Calculated properties

## MgF2 (space group Pa-3)
optB88-vdW results
V/N: 10.4 Å³ per atom
experiment: MgF2 (P42/mnm): volume 10.88 Å³/atom (diffraction)

## ordered Mg₀.₅Cd₀.₅HOF (space group Pm)
DFT-r2SCAN results
⟨d⟩ from the Mg site to its 6 NNs: 2.077 Å

## NbNi₂In (space group P4/mmm)
SevenNet-0 (machine-learned potential) results
remark: without LO-TO splitting
top zone-centre optical mode: 250 1/cm

## Ta₅W (space group P4/mmm)
DFT-r2SCAN results
D(E) averaged from about 0.2 eV below to about 0.2 eV above EF: 1.105 states/eV per atom
unscreened plasma energy averaged over polarisation directions: 7.359 eV
ħω_p,ab: 8.011 eV
intraband plasma energy for polarisation parallel to the c axis: 5.842 eV
direction-averaged resistivity scaling figure of merit (ρ0λ): 5.676 10⁻¹⁶ Ω m²
in-plane ρ0 × λ (⊥ c): 4.726 10⁻¹⁶ Ω m²

## BaYO2Cl (space group P4mm)
PET-MAD-S 1.6+D3(BJ) (machine-learned potential) results
lowest Γ-point phonon frequency excluding acoustic modes (imaginary reported as negative): 115.6 1/cm
directionally averaged lattice thermal conductivity κL at 300 K: 9.073 W m⁻¹ K⁻¹
lattice thermal conductivity perpendicular to the c axis at 300 K: 12.05 W m⁻¹ K⁻¹
κL along the c axis at 300 K: 3.123 W m⁻¹ K⁻¹
directionally averaged lattice thermal conductivity at 300 K without isotope scattering: 9.117 W m⁻¹ K⁻¹

## AgBSe2 (space group Cc), at 4 GPa
WC results
V/N: 18.6 Å³ per atom

## V₄AuC₂P (space group P6̄m2)
DFT-PBEsol results
D(E) averaged from about 0.2 eV below to about 0.2 eV above EF: 0.655 states/eV per atom
shear modulus (VRH average): 103.4 GPa
Hill Young's modulus EH: 268.7 GPa
C11: 358.3 GPa
C12: 124.9 GPa
C13: 171.0 GPa

## Ag₂CdSe₄ (space group I4₁/a), at 6 gigapascals
HSEsol results
V/N: 20.3 Å³ per atom

## Au3NbSe2Te2 (space group Cmm2)
DFT-r2SCAN results
remark: doubtful: two programs disagree under PBEsol
V/N: 29.3 Å³ per atom

## dihafnium sulfide (space group P6₃/mmc)
r²SCAN+SOC results
V/N: 19.3 Å³ per atom

## zinc monoselenide (space group P3m1), +1% (0001) biaxial strain
DFT-PBEsol results
V/N: 22.7 Å³ per atom
experiment: unstrained ZnSe (F-43m): volume 22.76 Å³/atom (diffraction)

## Cu2HgSnSe3Te (space group Cm)
PET-OMAD-S (machine-learned potential) results
lowest Γ-point phonon frequency excluding acoustic modes (imaginary reported as negative): 32.61 1/cm

## Rb (space group Im-3m)
DFT-r2SCAN results
D(E) averaged from about 0.2 eV below to about 0.2 eV above EF: 0.823 states/eV per atom
average band velocity magnitude at EF: 8.239 10⁵ m/s

## Sr₂Ir₂GaGe (space group P4mm)
DFT-PBEsol results
V/N: 22.7 Å³ per atom

## BaBi2O6 (space group P-31m)
rSCAN results
computed band gap: 1.93 eV
experiment: optical gap 2.6 eV (diffuse reflectance)

## LiCdIrH₆ (space group F4̄3m)
N12 results
V/N: 8.4 Å³ per atom

## Ti₃Pd₅ (space group P4/mmm), biaxially strained by +3% in the (001) plane, cell otherwise fixed
MEAM (force field) results
remark: without LO-TO splitting
top zone-centre optical mode: 246 1/cm

## CaSn₂S₃ (space group I4/mmm)
DFT-r2SCAN results
E_f: -1.07 eV/atom

## ordered In₀.₂₅Ga₀.₇₅P₀.₇₅As₀.₂₅ (space group R3m), biaxially strained by -1.5% in the (0001) plane, cell otherwise fixed
GW (G0W0@HSE06) results
computed direct band gap: 1.548 eV

## ordered Nb₀.₅Ta₀.₅SiC₂ (space group P3m1)
PBEsol+DMFT results
maximum dynamically screened moment of a d shell in the paramagnetic state: 0.046 Bohr magnetons
maximum short-time (τ = 0) d-shell moment: 1.629 Bohr magnetons
ratio of the quasiparticle effective mass to the band mass: 1.031

## Mg₃Pd₄In₂ (space group P3̄m1)
DFT-HSE06 results
D(E) averaged from about 0.2 eV below to about 0.2 eV above EF: 0.293 states/eV per atom

## RbNaS (space group F-43m)
DFT-PBEsol results
lowest Γ-point phonon frequency excluding acoustic modes (imaginary reported as negative): 110.8 1/cm
mean clamped-ion dielectric constant: 3.501
long-wavelength index of refraction (isotropic average): 1.871
ne − no: 0.000

## antiperovskite tetramanganese nitride (space group Pm3̄m), +0.5% uniaxial strain parallel to [001]
PET-OMat-S (machine-learned potential) results
E_strain: 0.229 meV/atom
σ (uniaxial, tension positive): 1.563 GPa

## AgAlTe2 (space group P-4m2)
rVV10 results
lowest Γ-point phonon frequency excluding acoustic modes (imaginary reported as negative): 35.07 1/cm

## LaAu₄Sn (space group P6/mmm)
DFT-PBEsol results
remark: without LO-TO splitting
top zone-centre optical mode: 144 1/cm

## Fr₂CdTe₂ (space group Ibam)
DFT-r2SCAN results
lowest Γ-point phonon frequency excluding acoustic modes (imaginary reported as negative): 30.46 1/cm
mean clamped-ion dielectric constant: 4.483
long-wavelength index of refraction (isotropic average): 2.117

## YZrIn (space group P6₃/mmc)
PET-OMat-S (machine-learned potential) results
E_f: -0.24 eV/atom

## Mg₂PH (space group R3̄m)
PET-MAD-S 1.6+D3(BJ) (machine-learned potential) results
E_f: -0.52 eV/atom

## magnesium indium selenide (space group I4̄2m), biaxially strained by +1.6% in the (110) plane, cell otherwise fixed
WC results
lowest Γ-point phonon frequency excluding acoustic modes (imaginary reported as negative): 61.84 1/cm

## In₂CdF₄ (space group I4/mmm)
vdW-DF-cx results
me*: 0.31 m0

## NbRuAs (space group F4̄3m)
DFT (LDA) results
bulk elastic modulus: 212 GPa

## TiGeSi (space group C2/c)
DFT-PBEsol results
V/N: 14.6 Å³ per atom